formula  space group  system  method  remark  result  measured
rhombohedral Cd2SeTe  R3m, No. 160  -  SCAN  -  calculated min. direct gap 0.463 eV  -
orthorhombic ZrTiSi2  Pmn2_1, No. 31  ε_[100] = -3%, uniaxial  DFT (PBE)  -  cell volume per atom 16.2 Å^3/atom  -
hexagonal Ba4Nb2O9  P6_3/m, No. 176  biaxially strained by +2.4% in the (0001) plane, cell otherwise fixed  DFT (PBEsol)  -  average in-plane normal stress (+ tensile, − compressive) 4.586 GPa  -
GaInAsSb  Pmm2  +2% uniaxial strain along [010]  DFT (PBE)  -  unit-cell edge length a 4.359 Å; b-axis length 4.487 Å; c 6.168 Å; calculated density 5.247 g/cm3; average nearest-neighbor distance ⟨dNN⟩ 2.636 Å; d_min(Ga–first shell) 2.570 Å  -
trigonal aluminium orthophosphate (AlPO4)  P3_121, No. 152  same cell size and shape as FePO4  DFT (r2SCAN)  doubtful  hole effective mass (harmonic mean over directions) 3.353 mₑ  -
Sc4Se3Te3  P2/m  -  PET-OMAD-S+D3(BJ) (machine-learned potential)  -  cell volume per atom 24.3 Å^3/atom  -
rock-salt scandium monosulphide  Fm-3m, No. 225  -  DFT (PBE)  -  cell volume per atom 17.8 Å^3/atom  volume 17.23 Å³/atom (diffraction)
tetragonal In5GaAs6  P-4m2, No. 115  under an applied pressure of 1.5 GPa  MACE-MPA-0 (machine-learned potential)  without LO-TO splitting  maximum zone-center phonon frequency (no LO-TO splitting) 234 cm-1  -
orthorhombic AgInSeS  I2_12_12_1, No. 24  same cell size and shape as AgGaSeS  DFT (r2SCAN)  -  average nearest-neighbor distance ⟨dNN⟩ 2.437 Å; mean In-site bond distance (CN = 4) 2.466 Å  -
tetragonal Te2MoO9  P4/mmm, No. 123  -  DFT (LDA)  -  density of electronic states g(E) within roughly 0.4 eV on either side of the Fermi level 0.153 states/eV per atom  -
MgO  P42/mnm  +2% uniaxial strain along [001]  LAK  -  cell volume per atom 12.4 Å^3/atom  unstrained MgO (Fm-3m): volume 9.35 Å³/atom (300 K, diffraction)
tetragonal SrAl2ZrO6  P4/mmm, No. 123  -  DFT (PBEsol)  -  unit-cell edge length a 3.685 Å; c 7.396 Å; calculated density 5.437 g/cm3; average nearest-neighbor distance ⟨dNN⟩ 1.982 Å  -